Simulation summary

When Mg2CdO3 (C2/m, no. 12) is calculated with PBEsol, the effective mass of electrons is 0.26 m_e. When ordered CdS0.5Se0.5 (P3m1, no. 156) (-1.5% biaxial strain in the (11-20) plane) is calculated with GLLB-SC, the calculated minimum direct band gap is 1.762 eV. When hcp Zn (P63/mmc) is calculated with PBEsol, the D(E) averaged from about 0.2 eV below to about 0.2 eV above E_F is 0.260 states/eV per atom and the avg. Fermi velocity v_F is 10.93 10⁵ m/s. When hcp La (P63/mmc) (+0.8% biaxial strain in the (0001) plane) is calculated with PBEsol+SOC, the calculated energy band gap is 0.00 eV. Experimentally, unstrained La (Fm-3m) has a band gap of 0 eV (a metal, no gap). We ran vdW-DF2 on InGaAl2N4 (Cm) and found that its cell volume per atom is 13.0 Å³/atom. When YSb (F-43m, no. 216) is calculated with PBEsol, the K_0 is 40 GPa. Experimentally, YSb (NaCl type, Fm-3m) has a bulk modulus of 66 GPa. When hcp Cu is calculated with EAM (force field), the lowest zone-center optical phonon frequency (negative if imaginary) is 88.65 cm^-1. When InGaTe3 (C2/m) is calculated with PBEsol, the E_form is -0.15 eV atom⁻¹. We ran GFN1-xTB (tight binding) on ordered Ga0.75Al0.25N (Cm, no. 8) (+1.2% uniaxial strain along [001]) and found that its strain energy per atom is 0.824 meV per atom and its tension-positive uniaxial stress is 1.728 GPa. When ordered Hf0.25Ti0.75Si2 (Imm2, no. 44) (+3% shear strain between [001] and [010]) is calculated with PBE, the avg. NN distance r_NN is 2.508 Å, the minimum first-shell distance around Hf is 2.657 Å and the first-shell Hf bond distance (max.) is 2.902 Å. When beta-Si3N4 (started as P63/m) is calculated with LDA, the average high-frequency dielectric constant is 4.290, the directionally averaged long-wavelength refractive index is 2.071 and the n_e − n_o is 0.019. Experiment gives it an electronic permittivity of 4 and a refractive index of 2.05 (β, at 589 nm, least principal value, depends strongly on additives or impurities). We ran HSE06@PBE on zinc-blende GeC (F-43m) and found that its calculated minimum direct band gap is 4.571 eV.